LDA+SOC gives Al2TeSe (space group R3m, no. 160) a computed minimum direct band gap of 1.028 eV.
LDA predicts that baddeleyite (zirconium dioxide) has a computed minimum direct band gap of 3.599 eV. In the lab, it shows a smallest direct gap of 5.3 eV (monoclinic, electron energy loss spectroscopy).
HSE06@PBE gives InAlO3 (space group P63/mmc, no. 194) a computed minimum direct band gap of 4.381 eV.
HSE06@PBE gives a (0 1 0)-oriented Al2GeSiO7 surface (space group Cm, no. 8) (11.8 Å film) a computed minimum direct band gap of 4.881 eV.
PBEsol predicts that a (1 0 0)-oriented SiGeO4 surface (space group Cmmm, no. 65) (9.2 Å film) has a computed minimum direct band gap of 2.184 eV.
HSE06@PBE predicts that the (100) surface of BaSeS3 (space group P21/m) (21.7 Å film) has a computed minimum direct band gap of 1.993 eV.
GLLB-SC gives a (1 1 0)-oriented SnSiGe2 surface (space group I-42d, no. 122) (8.2 Å film, hydrogen-capped) a computed minimum direct band gap of 1.780 eV.
HSE06 gives a (11-20)-oriented Li2Zn2PAs surface (space group R3m, no. 160) (4.1 Å film) a computed minimum direct band gap of 2.268 eV.
r2SCAN+D3(BJ) gives a free-standing 2D crystal of Sb6SSe2Te6 (space group Cm, no. 8) (1 layer) a computed minimum direct band gap of 0.984 eV.
PBE+D3(BJ) predicts that WMoSe4 (space group Pmmn, no. 59) has a computed minimum direct band gap of 1.058 eV. Measurements on WMoSe4 (alloy, P63/mmc) find a smallest direct gap of 1.6 eV (80 K, reflectance).
HSE06@PBE gives a sheet of skippenite (Bi2Se2Te) (space group R-3m) (2 layers) a computed minimum direct band gap of 1.162 eV. When bulk Bi2Se2Te (alloy, R-3m) is measured, the band gap is 0.25 eV (ARPES at 10-80 K).
HSE06 predicts that the (11-20) surface of NaYbS2 (space group R-3m) (3.9 Å film) (remark: 4f levels left out) has a computed minimum direct band gap of 4.045 eV.
rVV10 predicts that a free-standing 2D crystal of MoSeTe (space group P3m1, no. 156) (2 layers) has a computed minimum direct band gap of 0.742 eV.
PBEsol gives a (1 1 0)-oriented rock salt lithium chloride surface (space group Fm-3m, no. 225) (12.6 Å film) a computed minimum direct band gap of 5.166 eV. Measurements on bulk LiCl (rock-salt, Fm-3m) find a band gap of 9.5 eV (approximate).
HSE06@PBE predicts that SnGeBi4Te8 (space group Cm) (remark: doubtful: the step to a band edge, which was taken from another method's bands, may not hold here) has a computed minimum direct band gap of 0.198 eV.
LDA gives the (0001) surface of alpha-quartz GeO2 (space group P3221) (11.3 Å film) a computed minimum direct band gap of 3.015 eV. Measurements on bulk GeO2 (hexagonal, quartz type, P3121) find a band gap of 6.6 eV.